Task: estimate the r2SCAN+rVV10 result for monoclinic InTeS [No. 7].
Answer: calculated bandgap 0.07 eV

Task: estimate the DFT-r2SCAN result for kyawthuite (BiSbO4) [C2/c].
Answer: calculated bandgap 3.36 eV

Task: estimate the DFT-HSE06 result for monoclinic CsY3Cu2Te6 [No. 12].
Answer: calculated bandgap 1.11 eV

Q: What does DFT-r2SCAN give for triclinic K3NS2O6·H2O [No. 2]?
A: The calculated bandgap is 5.51 eV.

Q: What does DFT-HSE06 give for tetragonal K4Mg3H10 [No. 139]?
A: The calculated bandgap is 4.17 eV.

Task: estimate the DFT-HSE06 result for tetragonal Si3As4 [No. 121].
Answer: calculated bandgap 0.71 eV

Q: What does DD-r2SCANH give for C4H4N8 [P21/c]?
A: The calculated bandgap is 5.84 eV.

Q: What does DFT-HSE06 give for NaAl3Si3O11 [Cc]?
A: The calculated bandgap is 5.47 eV.

Task: estimate the DFT-HSE06 result for rhombohedral calcium cyanate [No. 161].
Answer: calculated bandgap 5.23 eV

Task: estimate the DFT-r2SCAN result for hexagonal V4GaC3 [No. 194].
Answer: calculated bandgap 0.00 eV

Task: estimate the DFT-HSE06 result for trigonal Na3InCl6 [No. 163].
Answer: calculated bandgap 5.39 eV

Q: What does DFT-HSE06 give for tetragonal tristrontium aluminate [No. 139]?
A: The calculated bandgap is 3.65 eV.
In the lab, Sr3Al2O6 (Pa-3) shows a band gap of 6.3 eV.

Q: What does DFT-HSE06 give for monoclinic Mg(BF4)F [No. 15]?
A: The calculated bandgap is 10.01 eV.

Task: estimate the DFT-HSE06 result for monoclinic K2PbF4 [No. 14].
Answer: calculated bandgap 5.57 eV

Q: What does DFT-r2SCAN give for tetragonal Sr2CuO4 [No. 139]?
A: The calculated bandgap is 0.00 eV.

Task: estimate the DFT-r2SCAN result for tetragonal Ba3In2O6 [No. 139].
Answer: calculated bandgap 1.36 eV
When Ba3In2O6 (I4/mmm) is measured, the band gap is 2.8 eV (tetragonal, powder).

Task: estimate the DFT-HSE06 result for monoclinic BaZr2F10 [No. 15].
Answer: calculated bandgap 8.30 eV

Task: estimate the DFT-r2SCAN result for hexagonal TaMn2 [No. 194].
Answer: calculated bandgap 0.00 eV

Q: What does DFT-HSE06 give for O3-potassium chromium disulfide?
A: The calculated bandgap is 2.50 eV.

Task: estimate the r2SCAN+rVV10 result for orthorhombic Ra2IrO5 [No. 62].
Answer: calculated bandgap 0.72 eV

Q: What does DFT-HSE06 give for monoclinic zirconium trisulphide [No. 11]?
A: The calculated bandgap is 1.98 eV.
In the lab, it shows an optical gap of 2.17 eV (monoclinic, single crystal, optical transmission).

Q: What does DFT-HSE06 give for scheelite-type LiBiF4?
A: The calculated bandgap is 6.28 eV.

Task: estimate the DFT-HSE06 result for α-gallium oxide hydroxide [No. 62].
Answer: calculated bandgap 5.46 eV
In the lab, GaO(OH) (Pnma) shows a band gap of 5.27 eV (film).

Q: What does GW (G0W0@r2SCAN) give for half-Heusler VRuSb [F-43m] (start: r²SCAN)?
A: The calculated bandgap is 0.43 eV.

Q: What does DFT-HSE06 give for AgBC4N4 [P-43m]?
A: The calculated bandgap is 6.12 eV.

Task: estimate the DFT-HSE06 result for rhombohedral BaHf(BO3)2 [No. 167].
Answer: calculated bandgap 6.59 eV

Q: What does r2SCAN+rVV10 give for gypsum (CaSO4·2H2O)?
A: The calculated bandgap is 6.56 eV.

Q: What does DFT-HSE06 give for GaSiO3 [P1]?
A: The calculated bandgap is 4.59 eV.

Task: estimate the HSE06 with spin-orbit coupling result for orthorhombic Cu2MgIn2S5 [No. 20].
Answer: calculated bandgap 1.56 eV

Task: estimate the DFT-r2SCAN result for Ti5GaSb3 [P63/mcm].
Answer: calculated bandgap 0.00 eV

Task: estimate the evGW0 result for orthorhombic K2PtTe2 [No. 71].
Answer: calculated bandgap 2.10 eV

Task: estimate the GW (G0W0@HSE06) result for monoclinic ordered Cd0.5Zn0.5Te0.25Se0.75 [No. 5].
Answer: calculated bandgap 2.25 eV